First-principles data

## ZrTaC2 (P4/mmm, #123)
LAK results
DOS within ~0.2 eV of EF: 0.263 states/eV per atom
Fermi velocity averaged over the Fermi surface: 8.306 10⁵ m/s

## stannous sulfide, nanosheet
DFT-LDA results
remark: without LO-TO splitting
highest Γ-point phonon frequency: 298 cm⁻¹

## MoGeC2 (P3m1, #156), +1.5% uniaxial strain along [0001]
GGA-PBEsol results
volume: 12.3 Å³ per atom

## 3R-tungsten(IV) sulfide, at 1.5 GPa
PET-OMAD-S+D3(BJ) (machine-learned potential) results
volume: 16.2 Å³ per atom
experiment: WS2 (R3m) at ambient pressure: volume 17.74 Å³/atom (diffraction)

## Ba3SnTi2O9 (P4/mmm, #123)
GGA-PBEsol results
volume: 13.4 Å³ per atom

## Pb2ZrSnO6 (Pmm2, #25)
GGA-PBE results
CBM effective mass: 0.34 m0

## Mo2SSe2Te (P3m1, #156), +2.25% shear strain between [11-20] and [0001]
MACE-MPA-0+D3(BJ) (machine-learned potential) results
lowest zone-centre optic mode frequency (negative when imaginary): 17.27 cm⁻¹

## CdZnSe2 (R-3m, #166)
PET-MAD-S 1.6 (machine-learned potential) results
E_form: -0.59 eV per atom

## KLiGe2 (Imm2, #44)
GGA-PBE results
remark: doubtful: it includes the strain energy of another functional's geometry
E_form: 0.10 eV per atom

## LuTaCl8 (P2, #3)
PBE+D3(BJ) results
E_form: -1.76 eV per atom

## quartz-type BPO4 (P3121)
DFT-LDA results
a: 4.437 angstrom
c lattice constant: 9.884 angstrom
density ρ: 3.127 g cm⁻³
average nearest-neighbor distance: 1.466 angstrom
experiment: a = 4.47, c = 9.93 Å (low-quartz, prepared under high pressure), density 3.069 g/cm³ (high-pressure trigonal, quartz form, X-ray density)

## LiNb2O5 (Pmmn)
r²SCAN+rVV10 results
calculated band gap: 0.00 eV

## Zn3GeO4 (R3m, #160)
DFT-LDA results
volume: 11.8 Å³ per atom

## zinc telluride
PBE+D3(BJ) results
volume: 28.2 Å³ per atom
experiment: volume 28.22 Å³/atom (diffraction)

## FeNiB2 (Amm2, #38)
r²SCAN results
net magnetization: 0.33 μ_B/atom

## TaNbAsP (Imm2, #44), at 5 GPa
GGA-PBE results
a: 3.363 angstrom
b: 3.396 angstrom
c lattice constant: 11.47 angstrom
density ρ: 9.624 g cm⁻³
average nearest-neighbor distance: 2.542 angstrom
shortest P nearest-neighbour distance: 2.513 angstrom